Simulation summary

Compound  Symmetry  Case  observed  Method  Remark  Bulk modulus B [GPa]
rhombohedral TiBaS3  R3m  -  TiBaS3 (P63/mmc): bulk modulus = 55.4 GPa (powder, synchrotron XRD in a diamond anvil cell)  DFT (PBE)  -  55
monoclinic ordered Ga0.5Al0.5Sb  Cm  -  -  PET-OMat-S+D3(BJ) (machine-learned potential)  -  50
wurtzite InSb  P63mc  -  InSb (zincblende, F-43m): bulk modulus = 47 GPa  DFT (r2SCAN)  -  42
cubic Bi2O3  Fd-3m  -  Bi2O3 (alpha, monoclinic, P21/c): bulk modulus = 85.4 GPa (powder, 300 K, high-pressure synchrotron XRD)  DFT-LDA  -  54
monoclinic In3Sc2YN6  Cm  -  -  PET-OMat-S+D3(BJ) (machine-learned potential)  -  178
tetragonal Ti2SnBaO6  I4mm  -  -  MACE-MPA-0+D3(BJ) (machine-learned potential)  doubtful: it relaxed to a cell whose proportions differ from the given one's by over 8%  52
monoclinic BiK2SbS4  C2/m  -  -  PET-OMat-S (machine-learned potential)  -  39
zincblende Si0.5Ge0.5  -  -  -  DFT (PBE)  -  69
SbAlSe2Te  R3m  -  -  PBE+D3(BJ)  -  38
cubic Na3SI  Pm-3m  -  -  r²SCAN+D4  -  21
hexagonal GaYO3  P63/mmc  -  -  MACE-MPA-0 (machine-learned potential)  -  160
cubic ordered NaIn0.5Al0.5  F-43m  -  -  DFT (PBEsol)  -  30
cubic Fe  Fm-3m  -  Fe (Im-3m): bulk modulus = 160 GPa (approximate)  PET-OMat-S (machine-learned potential)  -  107
tetragonal CoFeLa2Si2  P-4m2  -  -  PET-OMat-S (machine-learned potential)  -  71
Cu  -  -  bulk modulus = 131 GPa (approximate)  DFT (r2SCAN)  -  164
trigonal GaScYN3  P3m1  -  -  DFT (r2SCAN)  -  197
Cd6SSe5  R3  -  -  SevenNet-l3i5 (machine-learned potential)  -  47
SnSiO4  F-43m  -  -  PET-OMat-S (machine-learned potential)  -  106
cubic Ti  Fm-3m  -  Ti (P63/mmc): bulk modulus = 108 GPa (polycrystal, annealed, commercial purity)  DFT (PBE)  -  107
tetragonal ordered Hg0.8Zn0.2Se  I-4m2  -  -  PET-MAD-S 1.6 (machine-learned potential)  -  49
Nb2TiRuO8  P2/m  -  -  SevenNet-l3i5 (machine-learned potential)  -  216
tetragonal Ga2BaB2  I4/mmm  -  -  PET-OMat-S (machine-learned potential)  -  62
wurtzite HgSe  -  keeping the CdSe lattice  unstrained HgSe (zincblende, F-43m): bulk modulus = 50 GPa  DFT (PBE)  -  50
Re2AlB2  Cmmm  -  -  SevenNet-l3i5 (machine-learned potential)  -  179
trigonal MnH2O2  P-3m1  keeping the MgH2O2 lattice  MnH2O2 (P-3m1): bulk modulus = 41 GPa (powder, neutron diffraction under pressure)  r²SCAN+rVV10  -  104
tetragonal SnBaO2S  P4/mmm  -  -  SevenNet-0 (machine-learned potential)  -  101
tetragonal ordered Ge0.9Si0.1  I-4m2  -  -  DFT-LDA  -  75
tetragonal Al2GaAs3  I-4m2  -  -  DFT (PBEsol)  -  71
cubic NaSbF6  Fm-3m  -  -  PET-OMAD-S (machine-learned potential)  -  20
hexagonal CdTe  -  -  CdTe (4-coordinated): bulk modulus = 42 GPa  PBE+rVV10L  -  38
V3WO8  P2/m  -  -  SevenNet-l3i5 (machine-learned potential)  doubtful: it relaxed to a cell whose proportions differ from the given one's by over 8%  187
trigonal ordered Sc0.5In0.5N  P3m1  -  -  DFT (PBEsol)  -  196